First-principles data

CrAlB3 (space group Cm), -3% biaxial strain in the (001) plane by GGA-PBEsol → mean in-plane normal stress in the tension-positive convention -18.14 GPa
Mo2SeS3, sheet, +1.6% biaxial strain in its plane by GGA-PBE → E_vac − E_CBM 4.37 eV
ilmenite-type MgSnO3 by SevenNet-0+D3(BJ) (machine-learned potential) → volume 11.5 A^3/atom
GeSi3 (space group P2/m), -1.6% biaxial strain in the (100) plane by Tersoff (force field) (remark: without LO-TO splitting) → highest-frequency Γ mode without LO–TO splitting 540 cm⁻¹; vs lab value: Si0.75Ge0.25 (diamond-type random alloy, Fd-3m): highest zone-centre phonon 502 cm⁻¹ (film, 300 K, Raman scattering)